PrMo2Si2C (P4/mmm): theory against experiment

### Lattice constant a
| source | value | notes |
|---|---|---|
| r2SCAN | 4.224 Å | calculated |
| expt. | 4.214 Å | tetragonal CeCr2Si2C-type |

### Lattice constant c
| source | value | notes |
|---|---|---|
| r2SCAN | 5.444 Å | calculated |
| expt. | 5.409 Å | tetragonal CeCr2Si2C-type |

### Volume
| source | value | notes |
|---|---|---|
| r2SCAN | 16.18 Å³/atom | calculated |
| r²SCAN+rVV10 | 16.08 Å³/atom | calculated |
| PET-OMat-S (machine-learned potential) | 16.26 Å³/atom | calculated |
| vdW-DF3-opt1 | 16.04 Å³/atom | calculated |
| PBE | 16.26 Å³/atom | calculated |
| PBEsol | 15.83 Å³/atom | calculated |
| MACE-MPA-0 (machine-learned potential) | 16.44 Å³/atom | calculated |
| expt. | 16.01 Å³/atom | 295 K, diffraction |